DFT results

Within HSE, Al2SiO2N2 in P4122 is found to have a calculated least direct gap of 5.42 eV. Experiment gives Al2SiO2N2 (beta-sialon, P63/m) a band gap of 5.0 eV (ceramic). CoAsP in Pbca was studied in HSE, where its calculated least direct gap equals 1.31 eV and its calculated band gap with spin-orbit coupling equals 1.20 eV. InAlSb$_2$ in I$\bar{4}$2d was studied in HSE, where its calculated least direct gap equals 1.34 eV and its calculated band gap with spin-orbit coupling equals 1.10 eV. Within HSE, Tl$_4$MoO$_5$ in P2$_1$3 is found to have a calculated least direct gap of 3.38 eV and a calculated band gap with spin-orbit coupling of 3.13 eV. Within HSE, Tl8HfMo6O24 in C2/m is found to have a calculated least direct gap of 4.42 eV and a calculated band gap with spin-orbit coupling of 4.26 eV. Cd$_{12}$Zn$_3$InNTe$_{15}$ in R3m was studied in HSEsol, where its calculated least direct gap equals 1.16 eV, its density equals 5.97 g/cm³ and its energy above competing phases equals 55 meV/atom. Within r²SCAN, Hf$_9$Pd$_8$Sn$_7$ in F$\bar{4}$3m is found to have a calculated least direct gap of 0.60 eV. Within HSE, CuZnGaSe$_3$ in Cm is found to have a calculated least direct gap of 1.16 eV, a calculated band gap with spin-orbit coupling of 1.13 eV, a density of 5.35 g/cm³ and an energy above competing phases of 15 meV/atom. Ba2HoTaO6 in Fm-3m was studied in HSE (remark: 4f levels left out), where its calculated least direct gap equals 5.00 eV. Within HSE, Ti5Ru10Sn2Si3 in C2/m is found to have a calculated least direct gap of 0.96 eV and a calculated band gap with spin-orbit coupling of 0.76 eV. MgV$_3$O$_7$ in Pnma was studied in r2SCAN+U, where its calculated least direct gap equals 2.23 eV. LiBeGa$_4$SbAs$_4$ in I$\bar{4}$ was studied in HSEsol, where its calculated least direct gap equals 1.73 eV, its calculated band gap with spin-orbit coupling equals 1.43 eV, its density equals 5.20 g/cm³ and its energy above competing phases equals 56 meV/atom. Within HSE06+D3, AlGeSe in P$\bar{3}$m1 is found to have a calculated least direct gap of 1.54 eV, a calculated band gap with spin-orbit coupling of 0.97 eV, a density of 4.24 g/cm³ and an energy above competing phases of 14 meV/atom. Within HSE, Sr$_3$Cu$_2$Al$_2$O$_5$Se$_2$ in I4/mmm is found to have a calculated least direct gap of 2.43 eV and a calculated band gap with spin-orbit coupling of 2.34 eV. Within HSE, Ca$_3$SnSe$_4$ in P2/c is found to have a calculated least direct gap of 2.81 eV and a calculated band gap with spin-orbit coupling of 2.62 eV. Within HSE, Mg$_3$Ga$_2$Te$_4$O$_{18}$ in P321 is found to have a calculated least direct gap of 4.02 eV and a calculated band gap with spin-orbit coupling of 3.95 eV. Within HSE, CsMg2RhSb3O11(OH) in P-1 is found to have a calculated least direct gap of 3.09 eV. Within HSE, MgHg$_4$S$_5$ in I$\bar{4}$m2 is found to have a calculated least direct gap of 0.96 eV and a calculated band gap with spin-orbit coupling of 0.93 eV. Within HSE, silver fluoride (AgF) in Cmcm is found to have a calculated least direct gap of 1.98 eV. Experiment gives AgF (Fm-3m) a smallest direct gap of 4.63 eV (single crystal, direct transition at zone centre). Within HSE, Sc4Nb4F27 in P-1 is found to have a calculated least direct gap of 0.79 eV. Al$_5$O$_6$(AsO$_4$) in P2/m was studied in HSE, where its calculated least direct gap equals 5.33 eV. Within HSE, CaMgTe$_2$ in Pnma is found to have a calculated least direct gap of 2.42 eV and a calculated band gap with spin-orbit coupling of 2.16 eV. Within HSE, CrZr$_6$Cl$_{12}$ in R$\bar{3}$ is found to have a calculated least direct gap of 1.88 eV. Sr$_4$SiTeSe in I2$_1$2$_1$2$_1$ was studied in HSE, where its calculated least direct gap equals 1.36 eV. palladium dioxide (PdO$_2$) in P$\bar{3}$m1 was studied in HSE, where its calculated least direct gap equals 2.83 eV and its calculated band gap with spin-orbit coupling equals 2.44 eV. Within HSE, rubidium peroxide (Rb$_2$O$_2$) in Immm is found to have a calculated least direct gap of 3.32 eV and a density of 3.75 g/cm³. In the lab, it shows a density of 3.65 g/cm³ (273 K). Within HSE, CsZnIn2As3 in P42/mmc is found to have a calculated least direct gap of 0.46 eV. Be$_7$HgPo$_6$Te$_2$ in C2 was studied in HSE, where its calculated least direct gap equals 2.09 eV and its calculated band gap with spin-orbit coupling equals 1.37 eV. Within HSE, Y$_4$As$_2$Se$_3$ in C2/m is found to have a calculated least direct gap of 1.28 eV and a calculated band gap with spin-orbit coupling of 0.78 eV. Within r2SCAN+rVV10, Cs3B3Te2Se4 in C2/c is found to have a calculated least direct gap of 2.18 eV. Within HSE, AgGaTe2 in P-4m2 is found to have a calculated least direct gap of 0.55 eV. In the lab, AgGaTe2 (chalcopyrite, I-42d) shows a band gap of 1.32 eV (298 K, direct). CsCuS$_4$ in P2$_1$2$_1$2$_1$ was studied in HSE, where its calculated least direct gap equals 2.89 eV and its calculated band gap with spin-orbit coupling equals 2.85 eV.